Within optB86b-vdW, C$_6$Cl$_6$ [P2$_1$/c] is found to have a computed minimum vertical band gap of 3.427 eV.
Within HSE06, thortveitite (Sc2Si2O7) [C2/m] (at 7.5 GPa) is found to have a computed minimum vertical band gap of 6.788 eV and a hole effective mass (harmonic mean over directions) of 2.643 m_e.
Be$_4$Mg$_2$SeTe$_5$ [Cm] was studied in HSE06, where its computed minimum vertical band gap equals 2.992 eV.
Within AM05, SrLaAgS$_2$Se [Cmcm] is found to have a computed minimum vertical band gap of 1.852 eV.
rock-salt CsCl was studied in r2SCAN, where its computed minimum vertical band gap equals 5.489 eV. Experimentally, CsCl (Pm-3m) has a band gap of 8.3 eV.
Li$_3$AuCl$_4$ [R3m] was studied in HSE06, where its computed minimum vertical band gap equals 3.020 eV.
Within HSE06, Ba$_2$Bi$_2$O$_7$ [C2/m] (-2.4% (010) biaxial strain) is found to have a computed minimum vertical band gap of 2.854 eV.
Within PBEsol, Ta$_2$MoO$_8$ [Cmm2] (under 15 GPa pressure) is found to have a computed minimum vertical band gap of 1.781 eV.
Within HSEsol+SOC, C$_2$H$_6$Hg$_2$O$_6$S$_2$ [C2/c] is found to have a computed minimum vertical band gap of 4.292 eV and a hole effective mass (harmonic mean over directions) of 1.093 m_e.
CdNb2O6 [C2/m] (-2.4% biaxial strain in the (001) plane) was studied in HSE06, where its computed minimum vertical band gap equals 4.875 eV and its median of the optical transition energies equals 9.093 eV.
CaSc$_2$O$_4$ [Pnma] (under 20 GPa pressure) was studied in BEEF-vdW, where its computed minimum vertical band gap equals 3.528 eV.
Ca$_2$SbTaO$_6$ [R$\bar{3}$] (under 6 GPa pressure) was studied in HSE06@PBE, where its computed minimum vertical band gap equals 2.319 eV.
C10H6Se2 [P-1] (at 0.5 GPa) was studied in MS0, where its computed minimum vertical band gap equals 2.643 eV.
Within GW (G₀W₀@HSE06), In$_3$Al$_2$P$_3$Sb$_2$ [Imm2] (under uniaxial strain of -1% in the [100] direction) is found to have a computed minimum vertical band gap of 1.329 eV.
AlIn$_2$Se$_3$ [P1] (under uniaxial strain of +3.6% in the [010] direction) was studied in evGW0@r2SCAN, where its computed minimum vertical band gap equals 1.858 eV.
BeCdO2 [I-42d] was studied in r2SCAN, where its computed minimum vertical band gap equals 1.991 eV.
Within SCAN+rVV10, CuInSi$_2$O$_6$ [R3] is found to have a computed minimum vertical band gap of 0.767 eV.
Sc2NbVO8 [I-4m2] (on the lattice of Y2NbVO8) was studied in HSE06, where its computed minimum vertical band gap equals 4.506 eV.
Within PBEsol, CdPb$_3$Se$_2$Te$_2$ [R3m] is found to have a computed minimum vertical band gap of 0.554 eV.
CuAgP$_2$N$_4$ [I$\bar{4}$] was studied in HSE06, where its computed minimum vertical band gap equals 4.026 eV.
Within PBEsol, Cs$_2$AgAuCl$_5$F [Fmm2] is found to have a computed minimum vertical band gap of 0.599 eV.
C$_4$H$_4$I$_2$ZnN$_2$ [Imma] (under 6 GPa pressure) was studied in sX-LDA, where its computed minimum vertical band gap equals 1.919 eV.
Within HSE06+D3(BJ), XeC$_2$O$_4$F$_2$ [C2/m] (under biaxial strain of -4.5% in the (100) plane, other dimensions fixed) is found to have a computed minimum vertical band gap of 5.467 eV and a half-trace of the in-plane stress tensor (compression negative) of -1.014 GPa.
ZnPb3Se2Te2 [R3m] was studied in r2SCAN, where its computed minimum vertical band gap equals 1.154 eV.
Within r2SCAN+rVV10, FeGe2C6P6 [P-3] (on the lattice of FePb2C6P6) is found to have a computed minimum vertical band gap of 1.141 eV.
Within HSE06+D3, InGa$_2$TeSe$_2$ [P3m1] (+2% (0001) biaxial strain) is found to have a computed minimum vertical band gap of 0.606 eV, a strain energy per atom of 6.199 meV atom⁻¹ and a half-trace of the in-plane stress tensor (compression negative) of 1.772 GPa.
KRhSe$_2$ [R$\bar{3}$m] was studied in LDA, where its computed minimum vertical band gap equals 0.855 eV.
Within PBEsol, KScTe$_2$ [R$\bar{3}$m] is found to have a computed minimum vertical band gap of 1.234 eV.
MgPb$_5$Se$_2$Te$_4$ [P3m1] was studied in HSE06, where its computed minimum vertical band gap equals 1.349 eV.
Within HSE06, PbZnSSe [P6$_3$mc] is found to have a computed minimum vertical band gap of 1.631 eV.
Within LDA, Cs$_2$SiF$_6$ [Fm$\bar{3}$m] is found to have a computed minimum vertical band gap of 7.464 eV.
Within HSE06+D3, C9H8BrNO2 [P-1] (at 2 GPa) is found to have a computed minimum vertical band gap of 2.675 eV and a hole effective mass (harmonic mean over directions) of 1.255 m_e.